formula	symmetry	system	functional	result	expt.
MgBeF$_{4}$	Cmcm	-	PBEsol, harmonic	lowest Γ-point optical phonon frequency (PBEsol, negative if imaginary) 136 1/cm; GGA-PBEsol frequency of the top Gamma-point phonon excluding the LO shift 938 1/cm; min ω$_{ph}$(q) over cell-doubling q (PBEsol, < 0 if imaginary) 88 1/cm; PBEsol frequency of the most unstable phonon mode (negative, or 0 if no mode is unstable) 0 1/cm; PBEsol highest phonon frequency ω$_{max}$ 978 1/cm; mean vibrational frequency calculated with the PBEsol functional 382 1/cm	-
Sc3BN	P3m1	-	DFT-r2SCAN	formation energy per atom -0.9 eV per atom	-
1T-ZrTe$_{2}$	P$\bar{3}$m1	-	r²SCAN with spin-orbit coupling	r2SCAN+SOC band gap 0.00 eV; topological gap Δ$_{topo}$ at the r2SCAN level 0.00 eV	-
Y$_{2}$RuH$_{2}$	I4/mmm	wavelength: 633, thickness: 10	DFT-PBE	C*$_{ab}$ 17; α$_{sol}$ (flat surface) 49 %; visible light transmittance of a 10 nm thick film 34 %; spectral width of the hyperbolic region 0.00 eV	-
RbKSe$_{3}$	Cmc2$_{1}$	-	r²SCAN+rVV10	formation energy per atom -1.0 eV per atom	-
perovskite KZnF3	Pm-3m	-	HSE06+D3	magnetization M 0.0 μ_B/atom	-
alpha-SnS	-	-	rev-vdW-DF2	V/N 25 Å3/atom	volume = 24.31 Å³/atom (diffraction)
RbReSiN$_{4}$	P6$_{3}$	-	DFT-r2SCAN	calculated band gap E$_{g}$ 2.4 eV	-